* AlSiP3 (Pnma, #62), (001) facet: band alignment in G0W0 (on r2SCAN's bands) G0W0 ionization potential 5.76 eV, G0W0 electron affinity 4.81 eV
* β-LiAsSe2, (010) facet: band alignment in G0W0 (on r2SCAN's bands) (remark: a learned potential puts a cut that couldn't be used 0.06 J/m² lower) G0W0 ionization potential 5.68 eV, one-shot GW electron affinity at the most stable facet 4.72 eV
* HgTl2O (R3m), (0001) surface: band alignment in G0W0 (on r2SCAN's bands) G0W0 ionization potential 5.36 eV, G0W0 electron affinity 4.58 eV, E_v(GaAs) − E_v (G0W0, lowest-energy facet) -0.38 eV, limiting band-offset barrier for carriers from GaAs (G₀W₀) -0.42 eV, G0W0 conduction band offset relative to GaAs for the most stable surface -0.42 eV
* CsSmCdSe3 (Cmcm, #63), (010) facet: band alignment in G0W0 (on r2SCAN's bands) (remark: 4f levels left out) G0W0 ionization potential 4.38 eV, G0W0 electron affinity 0.75 eV, CBM energy above the H⁺/H₂ redox level at pH 7 (G₀W₀) 3.28 eV, G0W0 driving force for oxygen evolution at pH 7 -0.88 eV, limiting driving force for water splitting at pH 7 on the most stable surface (G0W0) -0.88 eV
* ferroelectric LiNbO3 (R3c, #161), (11-20) facet, atoms: as cut: band alignment in G0W0 (on r2SCAN's bands) G0W0 ionization potential 10.33 eV, G0W0 electron affinity 4.94 eV; vs measured: LiNbO3 (R3c): electron affinity 1.5 eV
* ordered AlSb0.5As0.5 (I-42d, #122), (110) facet: band alignment in G0W0 (on r2SCAN's bands) G0W0 ionization potential 6.00 eV, G0W0 electron affinity 3.88 eV, E_v(InP) − E_v (G0W0, lowest-energy facet) 0.02 eV, limiting band-offset barrier for carriers from InP (G₀W₀) 0.02 eV, G0W0 conduction band offset relative to InP for the most stable surface 0.65 eV
* ZnBeSi2N4 (Pc), (010) surface: band alignment in G0W0 (on r2SCAN's bands) G0W0 ionization potential 7.98 eV, one-shot GW electron affinity at the most stable facet 1.38 eV
* Aurivillius-phase SrBi2Ta2O9 (Cmc21, #36), (100) facet: band alignment in G0W0 (on r2SCAN's bands) G0W0 ionization potential 8.86 eV, G0W0 electron affinity 4.74 eV, E_v(CdTe) − E_v (G0W0, lowest-energy facet) 2.57 eV, limiting band-offset barrier for carriers from CdTe (G₀W₀) -0.25 eV, G0W0 conduction band offset relative to CdTe for the most stable surface -0.25 eV; vs measured: SrBi2Ta2O9 (Cmc21): electron affinity 3.4 eV (film, XPS)
* Al3AsTe3 (Cm, #8), (001) facet: band alignment in G0W0 (on r2SCAN's bands) (remark: from the mean of two faces 0.4 eV apart) G0W0 ionization potential 5.93 eV, G0W0 electron affinity 4.26 eV
* orthorhombic GeS (Pnma), (100) surface: band alignment in G0W0 (on r2SCAN's bands) G0W0 ionization potential 5.58 eV, G0W0 electron affinity 3.72 eV, CBM energy above the H⁺/H₂ redox level at pH 7 (G₀W₀) 0.30 eV, G0W0 driving force for oxygen evolution at pH 7 0.33 eV, limiting driving force for water splitting at pH 7 on the most stable surface (G0W0) 0.30 eV; vs measured: GeS (Pnma): electron affinity 4.11 eV (photoemission ionisation energy minus band gap); GeS (orthorhombic (GeS-type, Pnma)): ionisation energy 5.7 eV (photoemission)
* low-temperature GeS2 (Fdd2, #43), (111) facet: band alignment in G0W0 (on r2SCAN's bands) G0W0 ionization potential 7.69 eV, G0W0 electron affinity 3.55 eV, CBM energy above the H⁺/H₂ redox level at pH 7 (G₀W₀) 0.48 eV, G0W0 driving force for oxygen evolution at pH 7 2.44 eV, limiting driving force for water splitting at pH 7 on the most stable surface (G0W0) 0.48 eV
* Rb2CdSiSe4 (I-42m, #121), (110) facet: band alignment in G0W0 (on r2SCAN's bands) (remark: about 2.4 eV more on a face of like energy) G0W0 ionization potential 4.64 eV, G0W0 electron affinity 0.53 eV, G0W0 driving force for oxygen evolution at pH 7 -0.62 eV
* Mg2Ga2O5 (Ima2, #46), (010) facet: band alignment in G0W0 (on r2SCAN's bands) (remark: about 0.5 eV less on a face of like energy) G0W0 ionization potential 8.64 eV, one-shot GW electron affinity at the most stable facet 3.96 eV
* PbAuO2 (P-1, #2), (100) facet: band alignment in G0W0 (on r2SCAN's bands) (remark: about 0.4 eV more on a face of like energy) G0W0 ionization potential 5.48 eV, G0W0 electron affinity 4.22 eV, energy barrier for hole injection from silicon at the most stable face in one-shot GW -0.45 eV, lowest carrier injection barrier from silicon in single-shot GW -0.45 eV
* Ag2GaBSe4 (I-4, #82), (101) facet: band alignment in G0W0 (on r2SCAN's bands) (remark: from the mean of two faces 0.4 eV apart) G0W0 ionization potential 6.39 eV, G0W0 electron affinity 4.33 eV
* BaGa2As2 (P21/c, #14), (121) facet: band alignment in G0W0 (on r2SCAN's bands) G0W0 ionization potential 4.56 eV, G0W0 electron affinity 2.69 eV
* ZnGa2O4 spinel, (100) facet: band alignment in G0W0 (on r2SCAN's bands) G0W0 ionization potential 8.28 eV, one-shot GW electron affinity at the most stable facet 3.21 eV
* PbAs2O6 (P-31m, #162), (0001) facet: band alignment in G0W0 (on r2SCAN's bands) G0W0 ionization potential 6.48 eV, one-shot GW electron affinity at the most stable facet 1.81 eV
* ZnInAsSe (R3m, #160), (11-20) facet: band alignment in G0W0 (on r2SCAN's bands) G0W0 ionization potential 5.82 eV, G0W0 electron affinity 4.66 eV, CBM energy above the H⁺/H₂ redox level at pH 7 (G₀W₀) -0.64 eV, G0W0 driving force for oxygen evolution at pH 7 0.57 eV, limiting driving force for water splitting at pH 7 on the most stable surface (G0W0) -0.64 eV
* ordered Cd0.8Zn0.2Te (I-4, #82), (312) facet: band alignment in G0W0 (on r2SCAN's bands) G0W0 ionization potential 6.29 eV, one-shot GW electron affinity at the most stable facet 4.39 eV
* NaTlO2 (R-3m, #166), (10-14) facet: band alignment in G0W0 (on r2SCAN's bands) G0W0 ionization potential 6.17 eV, G0W0 electron affinity 4.26 eV, E_v(GaAs) − E_v (G0W0, lowest-energy facet) 0.44 eV, limiting band-offset barrier for carriers from GaAs (G₀W₀) -0.10 eV, G0W0 conduction band offset relative to GaAs for the most stable surface -0.10 eV
* BiGaO3 (Pcca, #54), (001) facet: band alignment in G0W0 (on r2SCAN's bands) G0W0 ionization potential 7.57 eV, G0W0 electron affinity 4.10 eV
* orthorhombic LaScO3, (100) facet, against: SiC: G0W0@r2SCAN, with the vacuum from r2SCAN G0W0 ionization potential 7.24 eV, G0W0 electron affinity 0.26 eV
* chalcopyrite AgGaTe2, (110) facet: band alignment in G0W0 (on r2SCAN's bands) G0W0 ionization potential 5.78 eV, G0W0 electron affinity 4.36 eV
* ordered Ba0.75Ca0.25ZrO3 (I4mm, #107), (310) facet: band alignment in G0W0 (on r2SCAN's bands) G0W0 ionization potential 6.41 eV, G0W0 electron affinity 1.15 eV
* HgCdSe2 (I-42d), (110) surface: band alignment in G0W0 (on r2SCAN's bands) G0W0 ionization potential 6.35 eV, G0W0 electron affinity 5.79 eV
* Ba2GeAs2 (P21/c, #14), (11-1) facet: band alignment in G0W0 (on r2SCAN's bands) (remark: about 0.4 eV more on a face of like energy) G0W0 ionization potential 3.61 eV, one-shot GW electron affinity at the most stable facet 2.53 eV
* wurtzite BeO (P63mc), (10-10) surface: band alignment in G0W0 (on r2SCAN's bands) G0W0 ionization potential 9.62 eV, G0W0 electron affinity -1.61 eV; vs measured: BeO (P63mc): electron affinity 1.5 eV
* Cd2OS (I-42d, #122), (110) facet: band alignment in G0W0 (on r2SCAN's bands) G0W0 ionization potential 6.88 eV, one-shot GW electron affinity at the most stable facet 5.48 eV
* cubic perovskite BaTiO3, (100) facet: band alignment in G0W0 (on r2SCAN's bands) (remark: from the mean of two faces 4.0 eV apart; the crystal distorts in a learned potential) G0W0 ionization potential 5.73 eV, G0W0 electron affinity 2.40 eV; vs measured: BaTiO3 (phase not stated): electron affinity 3.82 eV (conduction band minimum relative to vacuum)
* PrSbO4 (P21/c, #14), (100) facet: band alignment in G0W0 (on r2SCAN's bands) (remark: about 1.2 eV more on a face of like energy; 4f levels left out) G0W0 ionization potential 7.40 eV, G0W0 electron affinity 2.80 eV, one-shot GW hole barrier ΔE_v from TiO2 (rutile) -0.78 eV, lowest carrier injection barrier from rutile-phase TiO2 in one-shot GW -0.78 eV
* BaSr2MgSi2O8 (P-3m1, #164), (01-11) facet, atoms: as cut: band alignment in G0W0 (on r2SCAN's bands) G0W0 ionization potential 3.86 eV, G0W0 electron affinity -4.08 eV